compound; symmetry; system; functional; remark; result; observed
Y2Ni2Ga; Immm, no. 71; biaxial ε_∥ = +0.75%, (001) plane; DFT (LDA); -; "DOS near E_F (about ±0.2 eV) 0.671 states/eV per atom; E(ε) − E(0) 0.939 meV/atom; ⟨σ_∥⟩ (tension positive) 1.233 GPa"; -
Sr2Ir; Fm-3m; -; hybrid DFT (HSE06); -; "DOS near E_F (about ±0.2 eV) 0.778 states/eV per atom; mean Fermi speed 4.377 10⁵ m/s"; -
FeNi2ZnN; P4/mmm, no. 123; -; DFT (r2SCAN); doubtful: two programs disagree under PBEsol; c 3.714 Å; -
Ca3ZnO; Pm-3m, no. 221; -; DFT-PBEsol; -; "polycrystalline Poisson's ratio ν (Hill average) 0.224; longitudinal sound speed in the polycrystalline material 5.603 km/s; polycrystalline transverse sound velocity 3.340 km/s; Debye characteristic temperature from elastic data 395.0 K"; -
CuPO2; I-42d, no. 122; at the lattice parameters of CuBO2; r²SCAN+D3(BJ)-ATM; -; DOS near E_F (about ±0.2 eV) 0.353 states/eV per atom; -
LaS2 (lanthanum disulfide); C2/m, no. 12; -; DFT-PBEsol; -; cell volume per atom 25 Å³/atom; LaS2 (Pnma): volume 22.93 Å³/atom (diffraction)
Sc2C (discandium carbide); Pnnm, no. 58; -; MS-B86bl; -; "DOS near E_F (about ±0.2 eV) 0.813 states/eV per atom; energy relative to the R-3m phase 97.18 meV/atom"; -
ordered CuIn0.5Ga0.5Se2; I-4, no. 82; -; PET-OMat-S+D3(BJ) (machine-learned potential); without LO-TO splitting; ω_max(Γ) 233 cm-1; -
ordered Ta0.8Nb0.2N; P-6m2, no. 187; -; HISS; -; cell volume per atom 11 Å³/atom; -
Na3Ag3Sb2; R-3m, no. 166; +1% uniaxial strain parallel to [0001]; hybrid DFT (HSE06); -; minimum optical phonon frequency ω_min at the Γ point (imaginary modes negative) 40.25 cm-1; -
TiNbMoZn; P4mm, no. 99; -2% uniaxial strain parallel to [001]; r²SCAN+rVV10; -; "DOS near E_F (about ±0.2 eV) 0.777 states/eV per atom; mean Fermi speed 3.012 10⁵ m/s; E(ε) − E(0) 3.408 meV/atom; stress along the uniaxial loading direction (positive for tension) -3.678 GPa"; -
ordered CuInSe0.5S0.5Te; C2, no. 5; -; DFT-PBEsol; -; cell volume per atom 26 Å³/atom; -
CrC; Fm-3m; -; DFT (r2SCAN); -; "DOS near E_F (about ±0.2 eV) 0.516 states/eV per atom; mean Fermi speed 2.556 10⁵ m/s; spin polarisation in the vicinity of the Fermi level 75.66 %; largest on-site spin moment 2.024 μ_B"; -
Sn2PtSe6; P-31m, no. 162; -; MN15-L; -; hole effective mass (harmonic mean over directions) 0.443 mₑ; -
Al4P3Sb; R3m; +2.4% uniaxial strain along [0001]; DFT-PBEsol; -; cell volume per atom 23 Å³/atom; -
anatase-type ZrO2; I41/amd; +1.2% biaxial strain in the (110) plane; DFT (r2SCAN); -; "a 4.008 Å; c 10.84 Å; crystallographic density D_x 4.701 g/cm3; average nearest-neighbor distance 2.076 Å; shortest center-to-vertex distance in the O coordination polyhedron 2.076 Å; distance from oxygen to the furthest atom in its first coordination sphere 2.168 Å"; unstrained ZrO2 (monoclinic, P21/c): density 5.7 g/cm³ (given as specific gravity)
hcp titanium; -; -; DFT (r2SCAN); -; "a 2.936 Å; c 4.639 Å; crystallographic density D_x 4.591 g/cm3; average nearest-neighbor distance 2.873 Å; average distance from Ti to its 12 nearest neighbors 2.904 Å"; a = 2.95, c = 4.684 Å (α, hP2, 298 K), density 4.5 g/cm³ (wire)
ordered Hf0.5Zr0.5GeO4; Cm, no. 8; 5 GPa; hybrid DFT (HSE06); -; calculated band-gap energy 5.7 eV; -
Ba2HfSe4; I4/mmm, no. 139; -; DFT-PBEsol; -; "hole effective mass (harmonic mean over directions) 0.700 mₑ; Voigt–Reuss–Hill shear modulus 25.65 GPa; Young's modulus (Voigt–Reuss–Hill average) 66.39 GPa; c11 113.7 GPa; c12 21.84 GPa"; -
alpha-tantalum hemicarbide; P-3m1, no. 164; biaxial ε_∥ = +1.6%, (11-20) plane; DFT (r2SCAN); -; "a 3.141 Å; c 5.021 Å; crystallographic density D_x 14.67 g/cm3; average nearest-neighbor distance 2.192 Å; shortest center-to-vertex distance in the C coordination polyhedron 2.192 Å; distance from carbon to the furthest atom in its first coordination sphere 2.221 Å"; "unstrained Ta2C (P-3m1): density 15 g/cm³; unstrained Ta2C (α, hexagonal, P-3m1): a = 3.091 Å"
BaCaMg6La4; I4/mmm; -; WC; -; formation energy -0.1 eV atom⁻¹; -
ordered LiZnP0.5Sb0.5; R3m, no. 160; -; DFT (r2SCAN); -; minimum optical phonon frequency ω_min at the Γ point (imaginary modes negative) 67.23 cm-1; -
half-Heusler ErPtBi; -; -; hybrid DFT (HSE06); -; "DOS near E_F (about ±0.2 eV) 0.030 states/eV per atom; spin polarisation in the vicinity of the Fermi level -8.46 %; largest on-site spin moment 3.022 μ_B"; -
ZrRhBi; F-43m; -2% biaxial strain in the (001) plane; DFT-PBEsol; -; calculated band-gap energy 1.0 eV; -
β-lead dioxide; P42/mnm, no. 136; biaxial ε_∥ = +1.5%, (110) plane; DFT-PBEsol; -; cell volume per atom 15 Å³/atom; unstrained PbO2 (P42/mnm): volume 13.88 Å³/atom (diffraction)
ordered Mg0.75Cd0.25O; R-3m, no. 166; -; DFT-PBEsol; -; average electron effective mass 0.33 mₑ; -
LiZrIrGe; F-43m; -; PBEsol+SOC; -; calculated min. direct gap 1.886 eV; -
ordered Cd0.75Zn0.25Se0.75Te0.25; Cm, no. 8; -; hybrid DFT (HSE06); -; formation energy -0.7 eV atom⁻¹; -
CaNi3ZnAl; P2/m, no. 10; -1.5% uniaxial strain parallel to [100]; r²SCAN+rVV10; -; "DOS near E_F (about ±0.2 eV) 0.533 states/eV per atom; E(ε) − E(0) 1.542 meV/atom; stress along the uniaxial loading direction (positive for tension) -2.253 GPa"; -
In5Ga2Sb3As4; R3m, no. 160; [0001] axis strained by -3.6%, remaining dimensions unchanged; DFT (r2SCAN); -; "average nearest-neighbor distance 2.596 Å; shortest center-to-vertex distance in the In coordination polyhedron 2.587 Å; distance from indium to the furthest atom in its first coordination sphere 2.768 Å"; -
Ba2SeH2; I4/mmm; +1% biaxial strain in the (100) plane; DFT-PBEsol; -; calculated min. direct gap 1.973 eV; -
Ca3Al; P4/mmm, no. 123; at the lattice parameters of Ca3Mg; DFT-PBEsol; -; mean Fermi speed 2.400 10⁵ m/s; -